Simulation summary

In experiments on RbH2PO4 (P21/c), the volume is 13.69 Å³/atom (diffraction). When monoclinic RbH2PO4 (P21/c) is calculated with MACE-MPA-0 (machine-learned potential), the V/N is 14.2 Å^3/atom.
We ran DFT-LDA on anatase hafnium dioxide and found that its effective mass of electrons is 0.58 m0.
We ran PET-OMat-S (machine-learned potential) on orthorhombic IrCo2 (Immm) (+4.5% biaxial strain in the (010) plane) and found that its V/N is 12.5 Å^3/atom.
We ran PET-OMat-S (machine-learned potential) on Fe6CoNi (Amm2) and found that its frequency of the lowest Γ-point optical mode (negative values denote imaginary frequencies) is 135.5 cm-1.
We ran DFT (PBE) on Sn2GeSeTe2 (P-3m1) and found that its unit cell dimension a is 4.353 angstrom, its lattice parameter c is 10.68 angstrom, its mass density is 6.102 g/cm^3 and its average nearest-neighbor distance is 3.032 angstrom.
In experiments on unstrained CdF2 (Fm-3m), the band gap is 8.0 eV (approximate value). We ran WC on fluorite CdF2 (Fm-3m) (-3.6% biaxial strain in the (001) plane, other dimensions held) and found that its computed bandgap energy is 3.17 eV.
Measurements on Sc2O3 (Ia-3) find a band gap of 5.7 eV. We ran r2SCAN meta-GGA on orthorhombic scandium(III) oxide (Sc2O3) (Pna21) and found that its computed smallest valence-to-conduction band gap at the same k-point is 4.796 eV.
When tetragonal BaMnSb2 (I4/mmm) is calculated with DFT (PBEsol) (remark: not the ground state), the computed bandgap energy is 0.00 eV.
When hexagonal tantalum arsenide (TaAs) (P-62m) is calculated with DFT-LDA, the mean density of states in a window of roughly ±0.2 eV centred on EF is 0.394 states/eV per atom.
When LaZn2 (P6/mmm) (+2.25% shear strain between [1-100] and [0001]) is calculated with DFT (PBEsol), the mean density of states in a window of roughly ±0.2 eV centred on EF is 0.823 states/eV per atom, the mean Fermi speed is 4.032 10⁵ m/s, the strain energy per atom is 0.708 meV atom⁻¹ and the shearing stress (τ) is 0.508 GPa.
When zinc-blende germanium carbide (+1% biaxial strain in the (001) plane) is calculated with DFT-LDA, the average high-frequency dielectric constant is 7.997, the static refractive index n(0) averaged over directions is 2.828 and the signed birefringence (nε − nω) is -0.027.
Experimentally, Al2O3 (α (sapphire), R-3c) has a band gap of 8.8 eV. When θ-Al2O3 (C2/m) is calculated with PBE+D3(BJ), the computed smallest valence-to-conduction band gap at the same k-point is 4.757 eV.
When In4SbAs3 (P-43m) is calculated with DFT (PBEsol), the V/N is 29.8 Å^3/atom.
We ran CHGNet 0.3.0 (machine-learned potential) on tetragonal ordered HgS0.5Te0.5 (P4/mmm) (remark: doubtful: it relaxed to a cell whose proportions differ from the given one's by over 8%) and found that its frequency of the lowest Γ-point optical mode (negative values denote imaginary frequencies) is -142.5 cm-1.
We ran MACE-MPA-0+D3(BJ) (machine-learned potential) on wurtzite cadmium selenide (P63mc) (+3% uniaxial strain along [11-20], other dimensions held) (remark: without LO-TO splitting) and found that its maximum zone-center phonon frequency (no LO-TO splitting) is 168 cm-1.
We ran r2SCAN meta-GGA on cubic Ba2SnPbO6 (Fm-3m) (+2% biaxial strain in the (001) plane) and found that its frequency of the lowest Γ-point optical mode (negative values denote imaginary frequencies) is -114.8 cm-1.
When monoclinic AgAsO2 (C2) (+0.5% uniaxial strain along [001]) is calculated with DFT (PBEsol) (remark: without LO-TO splitting), the maximum zone-center phonon frequency (no LO-TO splitting) is 738 cm-1.
We ran PBE+D3(BJ) on hexagonal WSeTe (P63mc) (+1.5% biaxial strain in the (0001) plane) (remark: doubtful) and found that its static dielectric constant is 15.8.
We ran Stillinger-Weber (force field) on trigonal ordered Cd0.25Hg0.75S0.625Se0.375 (P3m1) and found that its C44 is 22.53 GPa.
We ran DFT (PBE) on gallium-II (I-43d) (-1.5% uniaxial strain along [110]) and found that its mean density of states in a window of roughly ±0.2 eV centred on EF is 0.422 states/eV per atom and its uniaxial stress (tension positive) is -0.108 GPa.
When hexagonal Pd4ZnPb (P-6m2) is calculated with DFT (PBEsol), the mean density of states in a window of roughly ±0.2 eV centred on EF is 0.398 states/eV per atom.
We ran r2SCAN meta-GGA on Pb6S3SeTe2 (C2/m) and found that its unit cell dimension a is 22.76 angstrom, its b is 4.380 angstrom, its lattice parameter c is 7.564 angstrom, its mass density is 7.807 g/cm^3, its average nearest-neighbor distance is 3.035 angstrom and its conventional unit cell angle β is 109.2 °.
We ran r2SCAN+SOC on tetragonal Th2InH4 (I4/mcm) and found that its V/N is 14.1 Å^3/atom.
In the lab, unstrained GeSe2 (amorphous) shows an optical gap of 2.2 eV (optical absorption). We ran HSE06 hybrid DFT on tetragonal germanium diselenide (GeSe2) (I-42d) (+4.5% uniaxial strain along [001]) and found that its computed bandgap energy is 2.45 eV.
We ran PET-OMat-S (machine-learned potential) on NiCo2B (Pnma) (+2.25% biaxial strain in the (001) plane) and found that its V/N is 9.6 Å^3/atom.
We ran RPBE on orthorhombic SnBi (Cmce) (-0.75% uniaxial strain along [010]) and found that its mean density of states in a window of roughly ±0.2 eV centred on EF is 0.558 states/eV per atom.
When tetragonal PtCo3CuAl3 (P4mm) is calculated with PET-OMat-S (machine-learned potential), the formation energy per atom is -0.49 eV per atom.
When orthorhombic zirconium nitride bromide (ZrNBr) (Pmmn) is calculated with MACE-MPA-0+D3(BJ) (machine-learned potential), the K0 is 45 GPa.
We ran DFT (PBE) on In3AlSb3As (Pmmm) and found that its unit cell dimension a is 4.048 angstrom, its b is 5.882 angstrom, its lattice parameter c is 8.883 angstrom, its mass density is 6.372 g/cm^3, its average nearest-neighbor distance is 2.870 angstrom and its d_min(Al–first shell) is 2.845 angstrom.
We ran optB88-vdW on W3MoSe8 (Imm2) (-1% biaxial strain in the (001) plane) and found that its computed smallest valence-to-conduction band gap at the same k-point is 1.169 eV.
When Mn3AuZn2 (Cmmm) (-0.8% uniaxial strain along [001]) is calculated with MACE-MPA-0 (machine-learned potential), the V/N is 14.7 Å^3/atom.
We ran PBE+U on orthorhombic NaAgMnO2 (Cccm) and found that its V/N is 15.3 Å^3/atom.